{"formula": "Ag3Cu2NiSn2", "sg": "R3m", "case": "at 8 GPa", "xc": "DFT (r2SCAN)", "density of states within about 0.2 eV of the Fermi level [states/eV per atom]": 0.296}
{"formula": "ordered Mg0.8Zn0.2S", "sg": "R3m", "case": "-1.5% uniaxial strain along [11-20]", "xc": "hybrid DFT (HSE06)", "calculated smallest direct gap [eV]": 3.868, "energy relative to the unstrained cell [meV/atom]": 1.072, "uniaxial stress, positive in tension [GPa]": -1.014}
{"formula": "BeHgZn2Se4", "sg": "R3m", "case": "+1% uniaxial strain along [0001]", "xc": "PET-OMat-S+D3(BJ) (machine-learned potential)", "volume [Å³/atom]": 23}
{"formula": "AlTaO4", "sg": "P21/c", "xc": "M06-SX", "calculated smallest direct gap [eV]": 6.034}
{"formula": "ordered K0.5Rb2.5AuBr2", "sg": "C2/m", "xc": "DFT (PBEsol)", "energy of formation [eV/atom]": -1.2}
{"formula": "ScAgZn6", "sg": "Cmmm", "case": "Cmmm order", "xc": "PET-OMat-S (machine-learned potential)", "energy of formation [eV/atom]": -0.1}
{"formula": "P2Te2S", "sg": "R-3m", "xc": "HLE17", "hole mass (harmonic mean over directions) [m_e]": 0.316}
{"formula": "C11b NbSi2", "xc": "DFT (PBEsol)", "bulk modulus [GPa]": 182, "experimental value": "NbSi2 (P6222): bulk modulus = 191.5 GPa (single crystal, resonant ultrasound spectroscopy)"}
{"formula": "Ru4Ni5", "sg": "I4/m", "xc": "DFT (PBEsol)", "net moment [μB/atom]": 0.2}
{"formula": "VGeO4", "sg": "Cmmm", "xc": "DFT (PBEsol)", "density of states within about 0.4 eV of the Fermi level [states/eV per atom]": 0.427, "spin polarisation near the Fermi level [%]": 77.70, "largest spin moment on one atom [μB]": 0.792, "energy relative to the I41md order [meV/atom]": -8.044}
{"formula": "HfZrTaS6", "sg": "R3", "xc": "PET-OMAD-S (machine-learned potential)", "remark": "doubtful: it includes the strain energy of another functional's geometry", "energy of formation [eV/atom]": -1.4}
{"formula": "KrF3", "sg": "P2_1/c", "xc": "rVV10", "remark": "without LO-TO splitting", "top optical phonon [cm-1]": 549}
{"formula": "NbO", "sg": "P4/nmm", "xc": "SevenNet-0 (machine-learned potential)", "volume [Å³/atom]": 11, "experimental value": "NbO (Pm-3m): volume = 12.44 Å³/atom (diffraction)"}
{"formula": "Sn3Cl4Br2", "sg": "P-3m1", "xc": "DFT (LDA)", "hole mass (harmonic mean over directions) [m_e]": 1.610}
{"formula": "InB3AsPSb2", "sg": "I2_12_12_1", "xc": "DFT (r2SCAN)", "volume [Å³/atom]": 19}
{"formula": "CoNi5In2", "sg": "I4/mmm", "xc": "DFT (r2SCAN)", "energy of formation [eV/atom]": 0.0}